{"compound": "monoclinic AlI3 (aluminum triiodide)", "space_group": "P2_1/c", "method": "AM05", "remark": "it relaxed far from the starting structure", "V/N [Å³/atom]": 262.2, "lab value": "volume = 41.17 Å³/atom (diffraction)"}
{"compound": "beta-nickel monoaluminide", "method": "vdW-DF-cx", "V/N [Å³/atom]": 11.8, "lab value": "volume = 11.96 Å³/atom (diffraction)"}